First-principles data

* HfZr₂Cu [P4/mmm, #123], Ta_Hf, 1 of 8 replaced: r2SCAN substitution energy 0.38 eV
* Ga₆PAs₃Sb₂ [C222, #21], neutral As_Ga (next to 2 As and 2 Sb), 24-atom host supercell: PBE0-1/3 calculated widest gap near the Fermi level 1.269 eV, calculated gap between filled and empty levels 1.269 eV
* Li₂TlCl₃ [Immm, #71]: HSE06 lattice constant a 4.158 Å, lattice constant b 5.238 Å, lattice constant c 12.60 Å, density 3.929 g/cm³, mean distance to the nearest neighbour 2.570 Å, shortest distance between two atoms 2.408 Å
* Nb2O5 [C2/m]: LC-ωPBE calculated widest gap near the Fermi level 9.599 eV, calculated gap between filled and empty levels 9.599 eV; vs expt.: Nb2O5 (orthorhombic T-phase, Pbam): band gap = 3.42 eV (powder, UV-vis spectroscopy)